monoclinic K2TeCl6
functional: HSEsol
calculated band gap: 3.62 eV

ZrTiRe2 (space group Fm-3m)
functional: r2SCAN
net moment: 0.00 μB per atom

YIrH6 (space group R-3m)
functional: r2SCAN
net moment: 0.00 μB per atom

LiMnF4 (space group P2_1/c), element: Li
functional: r2SCAN
calculated band gap with all the Li removed: 1.28 eV

CaOsSi (space group P4/nmm)
functional: r2SCAN
density: 7.07 g/cm³
energy above competing phases: -31 meV/atom
cohesive energy: 5.50 eV/atom
states at Fermi level: 0.38 per eV per atom

Ga2B3P5O20 (space group C2)
functional: G0W0 with the Bethe-Salpeter equation (from r2SCAN)
calculated optical gap by G0W0 and the Bethe-Salpeter equation: 8.30 eV
energy of the lowest direct exciton by G0W0 and the Bethe-Salpeter equation: 8.35 eV
calculated binding energy of the exciton that the optical gap counts: 1.18 eV

LaPuSn (space group I4/mmm)
functional: PBE
calculated band gap: 0.00 eV

Tm2In (space group I4/mmm)
functional: r2SCAN
remark: 4f levels left out
calculated band gap: 0.00 eV

pyrite-type CoPS
functional: r2SCAN
volume: 13.2 Å³ per atom

SmAgGe (space group P6_3mc)
functional: PBE
density: 8.21 g/cm³
states at Fermi level: 0.13 per eV per atom

MgMn2As2 (space group P-3m1)
functional: HSE06
calculated band gap: 1.56 eV

CsLiAu2Te2 (space group Cccm)
functional: r2SCAN+rVV10
volume: 31.2 Å³ per atom

SiNBr (space group Pca21)
functional: r2SCAN+D4
volume: 18.9 Å³ per atom

CsFe2O4 (space group P1)
functional: HSE06
largest atomic moment: 3.61 μB
magnetisation: 0.00 T
lead of parallel spins over the best other order: -210 meV per magnetic atom

TiMnSn (space group Cmmm)
functional: r2SCAN
volume: 17.8 Å³ per atom

Mg3NiO4 (space group Pm-3m)
functional: r2SCAN
volume: 9.2 Å³ per atom

TmBe2Ge2 (space group I4/mmm)
functional: r2SCAN
volume: 15.4 Å³ per atom

Cs2GeI6 (space group Fm-3m)
functional: r2SCAN
volume: 43.8 Å³ per atom

Li4CuCl5 (space group P2/m)
functional: PBEsol
volume: 16.8 Å³ per atom

Cr2F5 (space group Cmmm)
functional: PBE
largest atomic moment: 2.64 μB
magnetisation: 0.00 T
lead of parallel spins over the best other order: -144 meV per magnetic atom
observed: Cr2F5 (C2/c): ordered moment = 2.66 μB (for Cr, 2 K, neutron powder diffraction)

Sc3Mg4Ni2 (space group I4/mmm)
functional: PBE
density: 3.24 g/cm³
energy above competing phases: -5 meV/atom
cohesive energy: 3.34 eV/atom
states at Fermi level: 0.59 per eV per atom

rock-salt LaP (space group Fm-3m)
functional: HSE06
calculated least direct gap: 0.53 eV

HgIBr (space group Pnma)
functional: rev-vdW-DF2
volume: 35.9 Å³ per atom

Cs2CdPdCl6 (space group Fm-3m)
functional: r2SCAN
energy above competing phases: 32 meV/atom